Compound, Space group, Case, Functional, Remark, Result, lab value
monoclinic Zn₂Ge₂AsP₃, "C2, No. 5", -, "strained cells' levels (r²SCAN, without spin-orbit coupling)", -, deformation potential constant for holes 1.6 eV, -
Be2(BO3)F, R-3c, -, DFT-r2SCAN, -, volume per atom 10.1 Å³ per atom, "volume 10.16 Å³/atom (153 K, diffraction)"
alpha-Cu3V2O8, P-1, -, r²SCAN+U, -, largest local moment 0.72 μB; magnetization 0.00 T; energy advantage of parallel spin alignment over the best alternative arrangement -5 meV per magnetic atom, -
orthorhombic Sc₂Se, "Pnma, No. 62", -, DFT-r2SCAN, -, formation energy -1.14 eV atom⁻¹, -
TbZnSn2, P4/nmm, -, DFT-r2SCAN, -, formation energy -0.50 eV atom⁻¹, -
orthorhombic Ti₆InBi, "Amm2, No. 38", -, DFT-r2SCAN, -, largest local moment 1.04 μB; magnetization 0.00 T; spin polarization ratio at the Fermi energy (absolute value) 0.00 %; energy advantage of parallel spin alignment over the best alternative arrangement -48 meV per magnetic atom, -
rhombohedral NaZn₄As₃, "R-3m, No. 166", (0001) slab, r²SCAN+rVV10, -, surface energy σ 0.58 J/m2, -
monoclinic K₂Zn₃O₄, "C2/c, No. 15", -, an optimally tuned hybrid (PBE-based), -, optimally tuned short-range exact-exchange fraction 26.3 %; mean-square spread of the Wannier orbital chosen for optimal tuning 1.07 Å², -
InTa3N4, Pm-3m, -, "r²SCAN, from the optical spectrum", -, intraband plasma frequency 7.73 eV, -
Zr3PdC, Cmcm, "temperature: 300, mass of: C, mass: 36.0", "Boltzmann equation in the hybrid HSE06, with C's mass set to 36", "without scattering by electrons; metallic, and in good metals electrons carry most of the heat; the lattice part leaves out scattering by electrons, so may be too high", "HSE06 Boltzmann-transport mean phonon thermal conductivity at room temperature with mass substitution on one element 7.08 W/(m K); maximum directional κ_lat at room temperature from the phonon BTE with HSE06 force constants and an artificial mass for one element 10.01 W/(m K); lattice thermal conductivity along the least conductive direction at room temperature (BTE, HSE06, atomic mass of one element changed) 4.22 W/(m K); lattice thermal conductivity anisotropy ratio κ_max/κ_min at room temperature (BTE, HSE06, one element's mass changed) 2.37; average κL without isotope scattering at room temperature (HSE06 BTE, one element's mass modified) 7.51 W/(m K); HSE06 phonon BTE thermal conductivity in the a direction at room temperature with a modified mass for one atomic species 10.01 W/(m K)", -
tetragonal MgCd₂ZnTe₄, "I-4, No. 82", (110) slab, DFT-r2SCAN, -, surface energy σ 0.31 J/m2, -
rhombohedral MgZr₄C₃, "R-3m, No. 166", -, "phonons alone in r²SCAN, at 300 K", -, "r2SCAN electron mean free path at room temperature, including any spin-orbit correction 11.3 nm; phonon contribution to the electrical resistivity at room temperature 29.33 μΩ cm", -
CrB-type SrSi, Cmcm, -, optB86b-vdW, -, net spin moment 0.00 Bohr magnetons per atom, -
orthorhombic HfV₂O₆, "Pbcn, No. 60", -, r²SCAN+U, -, theoretical density 6.81 g cm⁻³; E_compound − E_competing phases 18 meV/atom, -
monoclinic CuHgMn₂O₆, "C2/m, No. 12", temperature: 300, r²SCAN+U, without scattering by spins, "lattice thermal conductivity along the most conductive direction at room temperature (BTE, r2SCAN+U) 24.66 W/(m K); average κL at room temperature without isotope scattering (r2SCAN+U, phonon BTE) 21.19 W/(m K); r2SCAN+U phonon thermal conductivity in the a direction at room temperature from Boltzmann transport theory 23.06 W/(m K); b-axis lattice thermal conductivity κl at room temperature from Boltzmann transport theory at the r²SCAN+U level 22.35 W/(m K); phonon thermal conductivity in the c direction at room temperature from the BTE with r2SCAN+U force constants 18.18 W/(m K)", -
tetragonal Zr₄Co₄Ge₇, "I4/mmm, No. 139", -, DFT-PBEsol, -, formation energy -0.72 eV atom⁻¹, -
monoclinic Bi₂ScS₄Cl, "C2/m, No. 12", -, "AMSET without the carriers' screening of phonons (r²SCAN's bands fitted to HSE06's, with spin-orbit coupling)", -, "μe (AMSET, 300 K) 52 cm²/(V s); maximum n-type power factor at room temperature (AMSET) 1.8 μW/(cm K²); Seebeck coefficient calculated with AMSET at room temperature and an electron concentration of 10¹⁹ cm⁻³ -165 μV/K; peak n-type ZT at room temperature with an assumed lattice thermal conductivity 0.05; μe (AMSET, 300 K, second-best axis) 48 cm²/(V s); Fröhlich scattering rate for electrons in the pristine material at room temperature 87.8 per ps", -
monoclinic Ag₂CdGeTe₃S, "Cm, No. 8", -, DFT-HSE06, -, computed minimum direct band gap 0.68 eV; theoretical density 5.68 g cm⁻³, -
double perovskite Sr₂CuTeO₆, -, (112) slab, DFT-r2SCAN, -, surface energy σ 1.11 J/m2, -
orthorhombic MnGaAl, "Amm2, No. 38", -, DFT-r2SCAN, -, shear elastic modulus 66 GPa; Young's modulus (Y) 160 GPa, -
Cu8Al, I4/mmm, -, DFT-r2SCAN, -, shear elastic modulus 56 GPa; Young's modulus (Y) 150 GPa, -
monoclinic BaMg₃Hg₂, "C2/m, No. 12", -, DFT-PBEsol, -, "square-wire resistivity ρ (w = 8 nm, T = 300 K) 38.7 μΩ cm", -
Ti4N, Cmmm, -, DFT-r2SCAN, -, formation energy -0.84 eV atom⁻¹, -
La2ReO5, I4/m, "gap: HSE06, wavelength: 2000, pitch: 900, height: 1000", "Meep, on r²SCAN+rVV10 with the gap of HSE06", -, efficiency of one zone of a flat lens at a wavelength of 2000 nm 44.4 %, -